Simulation summary

With DFT-PBEsol, we obtain for Cs1 I3 (space group R-3m, no. 166) (remark: without LO-TO splitting) a highest optical phonon frequency at Γ of 138 1/cm. As measured, Cs1 I3 (Pnma) has a highest zone-centre phonon of 149 cm⁻¹ (far-IR spectroscopy).

Calculations on Bi2 In1 P2 Tl3 (space group C2, no. 5) with DFT-PBEsol (remark: doubtful: differences from other cells or methods may come from unequal k-meshes, smearings or other settings; without LO-TO splitting) yield a highest optical phonon frequency at Γ of 289 1/cm.

With DFT-PBEsol, we obtain for Ca4AsSeSCl (space group I-4m2) (+1% uniaxial strain along [100], other dimensions held) (remark: without LO-TO splitting) a highest optical phonon frequency at Γ of 226 1/cm.

Calculations on Be1 S1 Te3 Zn3 (space group Cm, no. 8) with DFT-PBEsol (remark: without LO-TO splitting) yield a highest optical phonon frequency at Γ of 502 1/cm.

With DFT-r2SCAN, we obtain for Au2 Li1 Na1 Pb2 Te4 (space group P2, no. 3) (-3% strain along the [100] axis, no transverse cell relaxation) (remark: without LO-TO splitting) a highest optical phonon frequency at Γ of 230 1/cm.

Calculations on ThCr2Si2-type LaCo2P2 with DFT-r2SCAN (remark: without LO-TO splitting) yield a highest optical phonon frequency at Γ of 374 1/cm. In experiments on it, the highest zone-centre phonon is 347.6 cm⁻¹ (single crystal, Raman).

With DFT (LDA), we obtain for rhombohedral Sb2Te3 (under +3.6% shear between [1-100] and [11-20]) (remark: without LO-TO splitting) a highest optical phonon frequency at Γ of 167 1/cm. In the lab, unstrained Sb2Te3 (R-3m) shows a highest zone-centre phonon of 166.4 cm⁻¹ (Raman).

Calculations on B2 Pd1 Ti2 (space group Cmmm, no. 65) with DFT-r2SCAN (remark: without LO-TO splitting) yield a highest optical phonon frequency at Γ of 839 1/cm.

Calculations on ScGaAl2N4 (space group P4mm) (at 6 GPa) with DFT-PBEsol (remark: without LO-TO splitting) yield a highest optical phonon frequency at Γ of 762 1/cm.

With PET-OMat-S (machine-learned potential), we obtain for C1 Hf2 N2 V1 (space group Cm, no. 8) (remark: without LO-TO splitting) a highest optical phonon frequency at Γ of 623 1/cm.

Calculations on K3Zn2F7 (space group I4/mmm) (+1.6% biaxial strain in the (100) plane) with DFT-r2SCAN (remark: without LO-TO splitting) yield a highest optical phonon frequency at Γ of 448 1/cm.

Calculations on K2Pb2S3 (space group C2/m) with PET-OMAD-S (machine-learned potential) (remark: without LO-TO splitting) yield a highest optical phonon frequency at Γ of 249 1/cm.

With DFT-PBEsol, we obtain for Cd1 Mg2 O4 Zn1 (space group Cm, no. 8) (+1% (001) biaxial strain) (remark: without LO-TO splitting) a highest optical phonon frequency at Γ of 548 1/cm.

Calculations on Pt1 S2 Se1 Sn1 (space group C2/m, no. 12) (-1.5% (010) biaxial strain) with rVV10 (remark: without LO-TO splitting) yield a highest optical phonon frequency at Γ of 350 1/cm.

Calculations on S1 Se1 Te2 Zr2 (space group P3m1, no. 156) (uniaxial strain ∥ [11-20]: +1.6%) with r²SCAN+D3(BJ) (remark: without LO-TO splitting) yield a highest optical phonon frequency at Γ of 309 1/cm.

Calculations on C2 Ge1 Si11 (space group R3m, no. 160) (uniaxial strain ∥ [0001]: -1.6%) with SevenNet-0 (machine-learned potential) (remark: without LO-TO splitting) yield a highest optical phonon frequency at Γ of 682 1/cm.

Calculations on Al1 Hf4 Ni1 (space group I422, no. 97) with DFT-HSE06 (remark: without LO-TO splitting) yield a highest optical phonon frequency at Γ of 338 1/cm.

Calculations on Ba2 N1 Sb1 Zn1 (space group P4/mmm, no. 123) with SevenNet-l3i5 (machine-learned potential) (remark: without LO-TO splitting) yield a highest optical phonon frequency at Γ of 300 1/cm.

Calculations on HgSc4Sb4S (space group R3m) with PET-OMat-S (machine-learned potential) (remark: without LO-TO splitting) yield a highest optical phonon frequency at Γ of 367 1/cm.

With DFT-r2SCAN, we obtain for Mn1 Pt1 (space group R-3m, no. 166) (remark: not the ground state; doubtful; without LO-TO splitting) a highest optical phonon frequency at Γ of 302 1/cm.

With PET-OMAD-S (machine-learned potential), we obtain for Si1 Zr2 (space group I4/mcm, no. 140) (remark: without LO-TO splitting) a highest optical phonon frequency at Γ of 323 1/cm.

Calculations on Hf2 N1 Sn1 (space group R-3m, no. 166) with HISS (remark: without LO-TO splitting) yield a highest optical phonon frequency at Γ of 559 1/cm.

With PET-MAD-S 1.6 (machine-learned potential), we obtain for Al1 In3 P4 (space group Pm, no. 6) (remark: without LO-TO splitting) a highest optical phonon frequency at Γ of 405 1/cm.

With DFT-PBEsol, we obtain for 4H-SiC (under +4.5% shear between [0001] and [1-100]) (remark: without LO-TO splitting) a highest optical phonon frequency at Γ of 907 1/cm. As measured, unstrained SiC (3-layer polytype, F-43m) has a highest zone-centre phonon of 795 cm⁻¹ (Raman).

Calculations on AuC2N3 (space group Cmcm) (+1.2% biaxial strain in the (001) plane) with rVV10 (remark: without LO-TO splitting) yield a highest optical phonon frequency at Γ of 2347 1/cm.

With DFT-PBEsol, we obtain for C5 Sn3 Ti2 (space group R3m, no. 160) (remark: without LO-TO splitting) a highest optical phonon frequency at Γ of 718 1/cm.

Calculations on C1 Si1 Sn2 (space group P3m1, no. 156) (uniaxial strain ∥ [0001]: +1%) with DFT-PBEsol (remark: without LO-TO splitting) yield a highest optical phonon frequency at Γ of 525 1/cm.

Calculations on C3 S1 Se2 Y6 (space group C2/m, no. 12) (under 1.5 GPa pressure) with DFT-HSE06 (remark: without LO-TO splitting) yield a highest optical phonon frequency at Γ of 473 1/cm.

With rVV10, we obtain for As1 S3 Zn1 (space group C2/m, no. 12) (+1.5% equibiaxial strain in (001), other strain components zero) (remark: without LO-TO splitting) a highest optical phonon frequency at Γ of 372 1/cm.

With DFT-PBEsol, we obtain for Be4 Se3 Te1 (space group Amm2, no. 38) (remark: without LO-TO splitting) a highest optical phonon frequency at Γ of 568 1/cm.

With DFT-r2SCAN, we obtain for Ag1 Cu2 Zn1 (space group P4/mmm, no. 123) (remark: without LO-TO splitting) a highest optical phonon frequency at Γ of 206 1/cm.

With DFT-PBEsol, we obtain for Ba1 Hf2 O6 Sr1 (space group R3, no. 146) (remark: without LO-TO splitting) a highest optical phonon frequency at Γ of 663 1/cm.